| formula | symmetry | system | functional | calculated band gap [eV] | measured |
|---|---|---|---|---|---|
| Mg₂Cd₃ZnO₆ | P2/m | under uniaxial strain of -0.5% in the [010] direction | PBE0@PBE | 2.23 | - |
| SrMoO3 | Imma | +1.5% uniaxial strain along [001], other dimensions held | HSE12+SOC | 0.00 | - |
| BaSm₂Se₃ | P3̄m1 | - | DFT (r2SCAN) | 0.00 | - |
| RaPtCl6 | R-3m | +0.75% biaxial strain in the (0001) plane | MN12-SX | 3.33 | - |
| CuGe₄Se₃Te₂ | I4mm | at a pressure of 3 GPa | DFT (PBEsol) | 0.00 | - |
| BaSrMgS₂I₂ | Cmmm | - | GLLB-SC | 4.58 | - |
| 14H-carborundum | - | - | DSH | 2.97 | SiC (phase not stated): band gap = 3.0 eV (300 K, hexagonal polytype, c = 15.117 A) |
| chalcopyrite cadmium germanium diarsenide | - | at a pressure of 0.5 GPa | evGW@r2SCAN | 0.53 | CdGeAs2 (I-42d) at ambient pressure: band gap = 0.57 eV |